| Crystal | Space group | System | Functional | Volume per atom [Å3/atom] | measured |
|---|---|---|---|---|---|
| TaMo₂Sn | P4₂/mmc | - | r2SCAN meta-GGA | 17.1 | - |
| Os₃O₈ | Cmmm | - | r2SCAN meta-GGA | 12.8 | - |
| ordered InAs₀.₂₅P₀.₇₅ | Pmn2₁ | - | r²SCAN+rVV10 | 26.1 | - |
| InGa₁₀N₁₁ | Imm2 | - | r2SCAN meta-GGA | 11.7 | - |
| Lu₄Pt₃GeO₁₄ | R3̄m | without spin polarization | r²SCAN+U | 11.4 | - |
| YMg₅Al₉C₁₀ | P1 | - | HSE06 hybrid DFT | 11.8 | - |
| Mg₃Ge₂Te₆ | P3̄1c | - | HSE06 hybrid DFT | 29.9 | - |
| CaIrAl | Pnma | - | r2SCAN meta-GGA | 19.2 | - |
| PtBe | P2₁3 | - | r2SCAN meta-GGA | 11.8 | - |
| ordered OsGe₀.₅Si₀.₅ | P2₁ | - | r2SCAN meta-GGA | 14.1 | - |
| K₃Zn₇InSn₆Sb₁₀ | R3c | - | HSE06 hybrid DFT | 30.8 | - |
| Sc7ZrNb2N10 | R-3m | - | r2SCAN meta-GGA | 11.2 | - |
| BaCuZn2 | R-3m | - | DFT (PBEsol) | 22.6 | - |
| NaCuO₂ | Pnma | - | r²SCAN+U | 11.2 | NaCuO2 (C2/m): volume 11.44 Å³/atom (diffraction) |
| MgGaCrO4 | P4122 | - | r²SCAN+U | 10.1 | - |
| brownmillerite Sr₂In₂O₅ | - | - | r2SCAN meta-GGA | 15.6 | volume 15.46 Å³/atom (diffraction) |